{"formula": "ordered PdAl0.5Ga0.5", "sg": "P4/mmm", "xc": "r2SCAN", "cell volume per atom [Å3/atom]": 14.3}
{"formula": "tetragonal germanium phosphide", "xc": "SCAN", "cell volume per atom [Å3/atom]": 17.8, "measured": "GeP (C2/m): volume 20.75 Å³/atom (90 K, diffraction)"}